We ran optB88-vdW on RuSe2 (C2/m, #12) and found that its volume per atom is 21 Å³ per atom. When RuSe2 (Pa-3) is measured, the volume is 17.42 Å³/atom (diffraction).
We ran r2SCAN meta-GGA on Zn2Y2Cu2As3P (Cm, #8) (-2% biaxial strain in the (001) plane) and found that its volume per atom is 19 Å³ per atom.
When PdO2 (R-3m, #166) is calculated with HSE06+D3, the volume per atom is 12 Å³ per atom.
When Zr2TiAu (P4/mmm, #123) is calculated with optB86b-vdW, the volume per atom is 20 Å³ per atom.
We ran r²SCAN+D3(BJ)-ATM on Zr4Al5B3 (P-6m2) and found that its volume per atom is 15 Å³ per atom.
We ran r2SCAN meta-GGA on Na2KAt3 (P-3m1, #164) and found that its volume per atom is 40 Å³ per atom.
We ran PET-OMAD-S (machine-learned potential) on cubic TiAl3 and found that its volume per atom is 15 Å³ per atom.
When Pb2CdS3 (Immm, #71) (+4.5% biaxial strain in the (001) plane) is calculated with optB88-vdW, the volume per atom is 26 Å³ per atom.